Simulation summary

HfCl4 [P2/c] | PET-OMat-S+D3(BJ) (machine-learned potential) | volume 27 Å³/atom; vs lab value: volume 27.35 Å³/atom (diffraction)
orthorhombic perovskite MgGeO3, -1.5% uniaxial strain along [001] | PBE+D3 | reciprocal of the direction-averaged inverse hole effective mass 1.203 m0 | ΔE vs. the undeformed cell 1.790 meV/atom | uniaxial stress (tension positive) -4.048 GPa
AlSb [P4/mmm] | RPBE | volume 23 Å³/atom; vs lab value: AlSb (F-43m): volume 28.86 Å³/atom (diffraction)
Bi2Sb4SeTe8 [Cm], +3% biaxial strain in the (100) plane | r²SCAN+D3(BJ) | ΔE vs. the undeformed cell 7.621 meV/atom | average in-plane stress (tensile positive) 1.152 GPa
fluorite-type Al2Cu [Fm-3m], started as Fm-3m | GGA-PBEsol | density of states within about 0.2 eV of the Fermi energy 0.280 states/eV per atom | mean carrier speed at the Fermi energy 11.39 10⁵ m/s
SiC [P63/mmc], -1% uniaxial strain along [11-20] | PW91 | density of states within about 0.2 eV of the Fermi energy 0.115 states/eV per atom
Hg9Fe2Mn2 [I-43m] | GGA-PBE | highest spin moment of any atom 3.380 Bohr magnetons
MoSSe [P63mc] | r²SCAN+rVV10 | theoretical band gap 0.8 eV; vs lab value: MoSSe (P3m1): optical gap 1.78 eV (film, 1 layer, 0 K, photoluminescence of the neutral exciton)
Ba2ScTaO6 [Pmm2], -1% biaxial strain in the (010) plane | GGA-PBEsol | lowest zone-centre optic mode frequency (negative when imaginary) 64.88 cm^-1
Fe2Mn [P-3m1], -1.5% biaxial strain in the (0001) plane | LDA | net magnetization 1.6 μ_B/atom
In3SbP2 [I-4m2], -1% biaxial strain in the (110) plane | LDA+SOC | ΔE vs. the undeformed cell 1.364 meV/atom | average in-plane stress (tensile positive) -0.800 GPa
Pb2Tl [P6/mmm] | vdW-DF-cx (remark: doubtful: differences from other cells or methods may come from unequal k-meshes, smearings or other settings) | lowest zone-centre optic mode frequency (negative when imaginary) -28.65 cm^-1
WS3 [P21/c] | GGA-PBEsol | volume 24 Å³/atom
ZrSnSe4 [P-3m1], -1.2% biaxial strain in the (0001) plane | PBE+D3(BJ) | cell parameter a 3.737 Å | c-axis length 24.28 Å | mass density 5.946 g/cc | mean nearest-neighbor separation 2.691 Å | shortest bond length from Se to its first coordination sphere 2.682 Å | longest Se–X distance (X = first-shell neighbor) 2.700 Å
ZnO [F-43m] | PBEsol+U | Voigt–Reuss–Hill shear modulus 42.40 GPa | VRH Young's modulus 115.9 GPa | single-crystal elastic constant C11 172.4 GPa | single-crystal elastic constant C12 131.1 GPa | single-crystal elastic constant C44 68.31 GPa; vs lab value: ZnO (P63mc): Young's modulus 116 GPa (ceramic, 298 K, 1.8% porosity); ZnO (wurtzite, P63mc): shear modulus 45 GPa
Ti2HfN3 [I4/mmm], +2.25% biaxial strain in the (001) plane, other dimensions held | GGA-PBE | theoretical band gap 0.0 eV
ScSbGa4Al2N8 [I-4m2] | PET-OMAD-S (machine-learned potential) | lowest zone-centre optic mode frequency (negative when imaginary) -51.36 cm^-1
TiPbI6 [R3] | PBE+D3(BJ) | cell parameter a 7.423 Å | c-axis length 19.27 Å | mass density 5.507 g/cc | mean nearest-neighbor separation 2.812 Å
rocksalt VC, +2% biaxial strain in the (001) plane | GGA-PBEsol (remark: without LO-TO splitting) | highest Γ-point phonon frequency 595 cm^-1
Sc2GaAlO6 [R3] | MACE-MPA-0 (machine-learned potential) | Voigt–Reuss–Hill shear modulus 87.39 GPa | VRH Young's modulus 224.7 GPa | single-crystal elastic constant C11 336.1 GPa | single-crystal elastic constant C12 156.0 GPa | single-crystal elastic constant C13 97.04 GPa | single-crystal elastic constant C33 240.9 GPa
Si3GeO8 [Pmmm] | r²SCAN | volume 8 Å³/atom
Mo2Ta2SeTe7 [Pm], +1.5% biaxial strain in the (001) plane | LDA | density of states within about 0.4 eV of the Fermi energy 0.479 states/eV per atom
TiVO4 [Pmn21], +0.5% biaxial strain in the (001) plane | PBE+U | highest spin moment of any atom 1.039 Bohr magnetons
γ-CuTi-type AgTi, +1.5% uniaxial strain along [100], other dimensions held | GGA-PBEsol (remark: without LO-TO splitting) | highest Γ-point phonon frequency 297 cm^-1